DFT results

1. VCl3·6H2O (P21/c, monoclinic): r2SCAN+U+rVV10 shifted to the HSE06 gap long-wavelength refractive index 1.60, optical dielectric constant 2.57, 589 nm refractive index 1.62, optical anisotropy Δn in the long-wavelength limit 0.078, refractive-index anisotropy at 589 nm 0.084, Abbe number (νd) 47
2. In(SeO4)F (C2/m): r2SCAN shifted to the HSE06 gap long-wavelength refractive index 1.67, optical dielectric constant 2.79, 589 nm refractive index 1.69, optical anisotropy Δn in the long-wavelength limit 0.035, refractive-index anisotropy at 589 nm 0.037, Abbe number (νd) 45
3. CsBeAsO4 (Pna21, orthorhombic): r2SCAN shifted to the HSE06 gap long-wavelength refractive index 1.66, optical dielectric constant 2.76, 589 nm refractive index 1.68, optical anisotropy Δn in the long-wavelength limit 0.003, refractive-index anisotropy at 589 nm 0.003, Abbe number (νd) 63
4. Bi2MgSe4 (Fd-3m): r2SCAN shifted to the HSE06 gap+SOC long-wavelength refractive index 3.35, optical dielectric constant 11.3, 589 nm refractive index 4.59, photon energy hν at the 1 per micron onset of direct absorption 1.87 eV, calculated onset energy in excess of the band gap Eg 0.56 eV, photon energy hν at the 10 per micron onset of direct absorption 1.97 eV
5. SrTi(PO4)2 (C2/m, monoclinic): r2SCAN shifted to the HSE06 gap long-wavelength refractive index 1.79, optical dielectric constant 3.19, 589 nm refractive index 1.82, optical anisotropy Δn in the long-wavelength limit 0.062, refractive-index anisotropy at 589 nm 0.071, Abbe number (νd) 28
6. C9H11NOS (P-1): r2SCAN+rVV10 shifted to the HSE06 gap long-wavelength refractive index 1.80, optical dielectric constant 3.25, 589 nm refractive index 1.85, optical anisotropy Δn in the long-wavelength limit 0.385, refractive-index anisotropy at 589 nm 0.450, Abbe number (νd) 21
7. RbTl2Ga3F12 (R-3m): r2SCAN shifted to the HSE06 gap long-wavelength refractive index 1.58, optical dielectric constant 2.50, 589 nm refractive index 1.60, optical anisotropy Δn in the long-wavelength limit 0.021, refractive-index anisotropy at 589 nm 0.021, Abbe number (νd) 47
8. VO2 (Pnma, orthorhombic): r2SCAN+U shifted to the HSE06 gap long-wavelength refractive index 2.39, optical dielectric constant 5.73, 589 nm refractive index 2.56, optical anisotropy Δn in the long-wavelength limit 0.170, refractive-index anisotropy at 589 nm 0.203, photon energy hν at the 1 per micron onset of direct absorption 2.58 eV [experiment: VO2 (P21/c): refractive index = 2.59, electronic permittivity = 12 (295 K, infrared micro-transmission)]
9. K5BiO5 (C2): r2SCAN shifted to the HSE06 gap long-wavelength refractive index 1.77, optical dielectric constant 3.14, 589 nm refractive index 1.85, optical anisotropy Δn in the long-wavelength limit 0.117, refractive-index anisotropy at 589 nm 0.143, photon energy hν at the 1 per micron onset of direct absorption 2.90 eV
10. NaSr3BiO6 (R-3c, rhombohedral): r2SCAN shifted to the HSE06 gap long-wavelength refractive index 1.90, optical dielectric constant 3.60, 589 nm refractive index 1.94, optical anisotropy Δn in the long-wavelength limit 0.013, refractive-index anisotropy at 589 nm 0.017, Abbe number (νd) 25
11. Bi2CuO4 (I4cm, tetragonal): r2SCAN shifted to the HSE06 gap long-wavelength refractive index 2.31, optical dielectric constant 5.33, 589 nm refractive index 2.43, optical anisotropy Δn in the long-wavelength limit 0.149, refractive-index anisotropy at 589 nm 0.238, Abbe number (νd) 12
12. PbAl2Sb2O7 (R32, rhombohedral): r2SCAN shifted to the HSE06 gap long-wavelength refractive index 1.94, optical dielectric constant 3.78, 589 nm refractive index 2.00, optical anisotropy Δn in the long-wavelength limit 0.076, refractive-index anisotropy at 589 nm 0.088, Abbe number (νd) 23